Computed values

Q: What does SOGGA give for Zn3Ni2Zr (P6/mmm)?
A: The volume is 14 Å^3/atom.

Task: estimate the HSE06 hybrid DFT result for Au2InAlS2Se2 (P1).
Answer: volume 25 Å^3/atom

Task: estimate the GFN1-xTB (tight binding) result for ordered Ga0.25Al0.75As0.75Sb0.25 (Cm).
Answer: volume 23 Å^3/atom

Task: estimate the HSE06 hybrid DFT result for IrCoTa2Zr2Si4 (C222) (remark: doubtful).
Answer: volume 16 Å^3/atom

Task: estimate the r2SCAN meta-GGA result for ZnTe (4 GPa).
Answer: volume 27 Å^3/atom
Experiment gives ZnTe (F-43m) at ambient pressure a volume of 28.22 Å³/atom (diffraction).

Q: What does Stillinger-Weber (force field) give for Cd6S5Te (P3m1)?
A: The volume is 26 Å^3/atom.

Task: estimate the DFT (PBEsol) result for ordered InGa0.5Al0.5NP (Amm2).
Answer: volume 17 Å^3/atom

Task: estimate the HSE06 hybrid DFT result for A15 AuV3 ((001)-plane biaxial strain: -1.2%).
Answer: volume 14 Å^3/atom
Experimentally, unstrained AuV3 (Pm-3m) has a volume of 15.57 Å³/atom (diffraction).

Q: What does HISS give for SnCdCu2SSe3 (Cm) (+1% axial strain in the [010] direction)?
A: The volume is 24 Å^3/atom.

Task: estimate the r2SCAN meta-GGA result for Al3BP3Sb (P3m1) (4 GPa).
Answer: volume 19 Å^3/atom

Q: What does DFT (PBEsol) give for GaAlN2 (P3m1) (at 9 GPa)?
A: The volume is 10 Å^3/atom.

Task: estimate the r2SCAN+SOC result for CuRhTi (C2/c).
Answer: volume 14 Å^3/atom

Q: What does PET-OMAD-S (machine-learned potential) give for IrNb (P4/mmm) ((110)-plane biaxial strain: -1.6%)?
A: The volume is 15 Å^3/atom.
Experimentally, unstrained IrNb (P4/mmm) has a volume of 15.65 Å³/atom (diffraction).

Q: What does rMS-RPBEl give for CdPd6Hf (P4/mmm)?
A: The volume is 16 Å^3/atom.

Q: What does PET-OMAD-S (machine-learned potential) give for inverse spinel SnCd2O4 (Imma)?
A: The volume is 14 Å^3/atom.
Experimentally, SnCd2O4 (Pbam) has a volume of 12.51 Å³/atom (diffraction).

Q: What does MACE-MPA-0 (machine-learned potential) give for RuMn4Ta (F-43m)?
A: The volume is 12 Å^3/atom.

Task: estimate the OFR2 result for TaNb2WP4 (Pmm2).
Answer: volume 15 Å^3/atom

Task: estimate the DFT (PBEsol) result for Zn5Pd (P-62m).
Answer: volume 14 Å^3/atom

Q: What does SOGGA give for ZnCo2Zr2 (C2/m)?
A: The volume is 15 Å^3/atom.

Q: What does DFT-LDA give for PbCs2Cl2At2 (I4/mmm) (-1% axial strain in the [110] direction)?
A: The volume is 41 Å^3/atom.

Q: What does r2SCAN+rVV10 give for BiCu3Se4 (I-42m)?
A: The volume is 23 Å^3/atom.

Q: What does r2SCAN meta-GGA give for LaSi2Al2 (I4/mmm)?
A: The volume is 19 Å^3/atom.

Task: estimate the PET-MAD-S 1.6 (machine-learned potential) result for Al2GaAs3 (I-4m2) (+1% axial strain in the [001] direction).
Answer: volume 23 Å^3/atom

Q: What does rVV10 give for HfZrPtSe6 (Cm)?
A: The volume is 25 Å^3/atom.